Calculated properties

Task: estimate the r²SCAN result for rhombohedral NiCO3 (R-3c, rhombohedral) (uniaxially strained by +1% along [1-100]) (remark: not the ground state).
Answer: lattice constant a 4.630 Å, lattice constant c 14.55 Å, density 4.405 g/cm³, mean distance to the nearest neighbour 1.444 Å, shortest distance from Ni to its first shell of neighbours 2.061 Å and longest distance from Ni to its first shell of neighbours 2.076 Å
When unstrained NiCO3 (gaspeite, R-3c) is measured, a = 4.609, c = 14.737 Å. When unstrained NiCO3 (rhombohedral, R-3c) is measured, the density is 4.387 g/cm³ (299 K, X-ray cell volume).

Task: estimate the r²SCAN result for Hf3IrAu2Al3 (P-62m) (at 8 GPa).
Answer: lattice constant a 6.591 Å, lattice constant c 4.043 Å, density 13.13 g/cm³, mean distance to the nearest neighbour 2.614 Å, shortest distance from Au to its first shell of neighbours 2.560 Å and longest distance from Au to its first shell of neighbours 2.835 Å

Q: What does r²SCAN give for D022 TaPd3 (I4/mmm, tetragonal) (at 10 gigapascals)?
A: The lattice constant a is 3.851 Å, the lattice constant c is 7.909 Å, the density is 14.16 g/cm³, the mean distance to the nearest neighbour is 2.723 Å, the shortest distance from Ta to its first shell of neighbours is 2.723 Å and the longest distance from Ta to its first shell of neighbours is 2.760 Å.
In experiments on TaPd3 (TiAl3 type (DO22), I4/mmm) at ambient pressure, a = 3.89 Å.

Task: estimate the HSE result for orthorhombic Y3NbO7 (Cmcm, orthorhombic) (under biaxial strain of +1.6% in the (001) plane).
Answer: lattice constant a 10.68 Å, lattice constant b 7.416 Å, lattice constant c 7.379 Å, density 5.362 g/cm³, mean distance to the nearest neighbour 2.091 Å and shortest distance from Nb to its first shell of neighbours 1.932 Å

Q: What does r²SCAN give for trigonal ordered Ta0.5Nb0.5Co2 (P-3m1, trigonal)?
A: The lattice constant a is 4.783 Å, the lattice constant c is 7.859 Å, the density is 10.87 g/cm³ and the mean distance to the nearest neighbour is 2.506 Å.

Task: estimate the HSE result for cubic SrHfPb2O6 (F-43m, cubic).
Answer: lattice constant a 8.332 Å, density 8.917 g/cm³ and mean distance to the nearest neighbour 2.237 Å

Q: What does r²SCAN give for cubic WGaCl6 (F-43m, cubic)?
A: The lattice constant a is 9.649 Å, the density is 3.447 g/cm³ and the mean distance to the nearest neighbour is 2.460 Å.

Task: estimate the GGA-PBEsol result for cubic Mo4GaTe4Se4 (F-43m, cubic).
Answer: lattice constant a 10.59 Å, density 7.153 g/cm³ and mean distance to the nearest neighbour 2.502 Å
As measured, it has a = 10.62 Å (diffraction).

Task: estimate the rVV10 result for trigonal VSn3S7Se (P3m1, trigonal).
Answer: lattice constant a 3.687 Å, lattice constant c 23.13 Å, density 4.333 g/cm³, mean distance to the nearest neighbour 2.583 Å, shortest distance from Sn to its first shell of neighbours 2.607 Å and longest distance from Sn to its first shell of neighbours 2.712 Å

Q: What does HSE give for monoclinic Ba2MnP2O8 (C2/m, monoclinic) (under biaxial strain of -0.8% in the (001) plane)?
A: The lattice constant a is 12.11 Å, the lattice constant b is 5.250 Å, the lattice constant c is 6.923 Å, the density is 4.049 g/cm³, the mean distance to the nearest neighbour is 1.747 Å and the shortest distance from O to its first shell of neighbours is 1.522 Å.

Q: What does r²SCAN give for monoclinic Ta5Ag3 (C2/m, monoclinic) (under biaxial strain of -0.8% in the (010) plane)?
A: The lattice constant a is 10.08 Å, the lattice constant b is 4.738 Å, the lattice constant c is 6.399 Å, the density is 14.48 g/cm³, the mean distance to the nearest neighbour is 2.678 Å and the shortest distance from Ta to its first shell of neighbours is 2.620 Å.

Task: estimate the GGA-PBEsol result for cubic Mn3Si (Pm-3n, cubic) (without spin polarization).
Answer: lattice constant a 4.403 Å, density 7.503 g/cm³ and mean distance to the nearest neighbour 2.267 Å
When Mn3Si (Fm-3m) is measured, the density is 6.72 g/cm³.

Task: estimate the HSE result for monoclinic ZnCdHg4Se2Te4 (C2, monoclinic).
Answer: lattice constant a 21.11 Å, lattice constant b 4.964 Å, lattice constant c 7.497 Å, density 7.210 g/cm³, mean distance to the nearest neighbour 2.592 Å and β of the conventional cell 104.8 °

Task: estimate the r²SCAN result for Co4N (Pm-3m) (at 8 GPa).
Answer: lattice constant a 3.669 Å, density 8.399 g/cm³, mean distance to the nearest neighbour 1.986 Å, shortest distance from N to its first shell of neighbours 1.834 Å, longest distance from N to its first shell of neighbours 1.834 Å and change in volume -3.189 %
Experiment gives Co4N (Pm-3m) at ambient pressure a = 3.738 Å.

Task: estimate the GGA-PBEsol result for cubic TaCu (Pm-3m, cubic).
Answer: lattice constant a 3.087 Å, density 13.81 g/cm³, mean distance to the nearest neighbour 2.673 Å and shortest distance from Cu to another atom 2.673 Å

Task: estimate the HSE result for Sr2CuO2I (R-3m).
Answer: lattice constant a 4.087 Å, lattice constant c 29.97 Å, density 4.570 g/cm³, mean distance to the nearest neighbour 2.298 Å, shortest distance from Sr to its first shell of neighbours 2.444 Å and longest distance from Sr to its first shell of neighbours 2.444 Å

Q: What does GGA-PBEsol give for cubic V7Ru (Im-3m, cubic)?
A: The lattice constant a is 5.908 Å, the density is 7.369 g/cm³ and the mean distance to the nearest neighbour is 2.558 Å.

Task: estimate the r²SCAN result for tetragonal In2GaPSb2 (I-4m2, tetragonal).
Answer: lattice constant a 4.378 Å, lattice constant c 18.65 Å, density 5.332 g/cm³ and mean distance to the nearest neighbour 2.632 Å

Task: estimate the r²SCAN result for orthorhombic GeSe2 (Fdd2, orthorhombic) (under biaxial strain of +2.4% in the (100) plane).
Answer: lattice constant a 12.25 Å, lattice constant b 24.45 Å, lattice constant c 7.558 Å, density 4.059 g/cm³, mean distance to the nearest neighbour 2.372 Å and shortest distance from Se to its first shell of neighbours 2.364 Å
As measured, unstrained GeSe2 (amorphous) has a density of 4.16 g/cm³ (293 K).

Q: What does HSE give for rhombohedral Cd2InSbO6 (R3, rhombohedral)?
A: The lattice constant a is 5.545 Å, the lattice constant c is 14.16 Å, the density is 7.365 g/cm³, the mean distance to the nearest neighbour is 2.052 Å, the shortest distance from Sb to its first shell of neighbours is 1.981 Å and the longest distance from Sb to its first shell of neighbours is 2.009 Å.
Experiment gives Cd2InSbO6 (rhombohedral Mg3TeO6 type, R-3) a density of 7.01 g/cm³ (X-ray density).

Q: What does r²SCAN give for monoclinic Sn2Ge5Se3Te4 (Cm, monoclinic)?
A: The lattice constant a is 42.34 Å, the lattice constant b is 4.143 Å, the lattice constant c is 4.529 Å, the density is 5.635 g/cm³, the mean distance to the nearest neighbour is 2.724 Å and the β of the conventional cell is 90.85 °.

Task: estimate the r²SCAN result for orthorhombic Ba2Ru2AsPF2 (Imma, orthorhombic).
Answer: lattice constant a 5.858 Å, lattice constant b 5.872 Å, lattice constant c 18.64 Å, density 6.427 g/cm³, mean distance to the nearest neighbour 2.484 Å and shortest distance from As to its first shell of neighbours 2.445 Å

Q: What does GGA-PBEsol give for orthorhombic Cs2AgCl (Cmcm, orthorhombic)?
A: The lattice constant a is 4.987 Å, the lattice constant b is 27.84 Å, the lattice constant c is 4.878 Å, the density is 4.013 g/cm³ and the mean distance to the nearest neighbour is 3.246 Å.

Task: estimate the r²SCAN result for cubic NbNi5 (F-43m, cubic) (at 3 gigapascals).
Answer: lattice constant a 6.501 Å, density 9.342 g/cm³, mean distance to the nearest neighbour 2.423 Å, shortest distance from Nb to its first shell of neighbours 2.696 Å, longest distance from Nb to its first shell of neighbours 2.815 Å and change in volume -1.238 %

Q: What does GGA-PBEsol give for 3C-SiC (under biaxial strain of +1% in the (111) plane)?
A: The lattice constant a is 4.382 Å, the density is 3.165 g/cm³, the mean distance to the nearest neighbour is 1.888 Å, the shortest distance from C to its first shell of neighbours is 1.888 Å, the longest distance from C to its first shell of neighbours is 1.901 Å and the strain normal to the (111) plane is -0.213 %.
Experimentally, unstrained SiC (3C, F-43m) has a = 4.36 Å (298 K). Experimentally, unstrained SiC (beta, F-43m) has a density of 3.15 g/cm³ (single crystal).

Q: What does rVV10 give for tetragonal Sn2HgS3 (I4/mmm, tetragonal)?
A: The lattice constant a is 4.060 Å, the lattice constant c is 17.70 Å, the density is 6.081 g/cm³ and the mean distance to the nearest neighbour is 2.873 Å.

Q: What does r²SCAN give for AuAlTi2O6 (P4/mmm) (at 3 GPa)?
A: The lattice constant a is 3.790 Å, the lattice constant c is 7.536 Å, the density is 6.377 g/cm³, the mean distance to the nearest neighbour is 2.015 Å, the shortest distance from Al to its first shell of neighbours is 2.381 Å and the longest distance from Al to its first shell of neighbours is 2.680 Å.

Q: What does r²SCAN give for orthorhombic Pb4GaTaO8 (Cmmm, orthorhombic) (at 4 gigapascals)?
A: The lattice constant a is 5.522 Å, the lattice constant b is 12.85 Å, the lattice constant c is 5.517 Å, the density is 10.24 g/cm³, the mean distance to the nearest neighbour is 2.114 Å and the shortest distance from Pb to its first shell of neighbours is 2.389 Å.

Task: estimate the r²SCAN result for Pb2SnZnS4 (P4/mmm).
Answer: lattice constant a 4.108 Å, lattice constant c 11.48 Å, density 6.230 g/cm³ and mean distance to the nearest neighbour 2.640 Å

Q: What does GGA-PBEsol give for tetragonal FePt6Zn (P4/mmm, tetragonal)?
A: The lattice constant a is 3.865 Å, the lattice constant c is 7.715 Å, the density is 18.61 g/cm³ and the mean distance to the nearest neighbour is 2.715 Å.

Task: estimate the GGA-PBEsol result for rhombohedral LiFeSn2O6 (R3, rhombohedral) (↑↑ spin arrangement).
Answer: lattice constant a 5.227 Å, lattice constant c 14.06 Å, density 5.932 g/cm³ and mean distance to the nearest neighbour 1.980 Å

Task: estimate the GGA-PBEsol result for tetragonal TiMn2Fe5 (I4/mmm, tetragonal) (at 10 gigapascals) (remark: doubtful).
Answer: lattice constant a 3.431 Å, lattice constant c 14.18 Å, density 8.697 g/cm³, mean distance to the nearest neighbour 2.371 Å, shortest distance from Ti to its first shell of neighbours 2.426 Å and longest distance from Ti to its first shell of neighbours 2.549 Å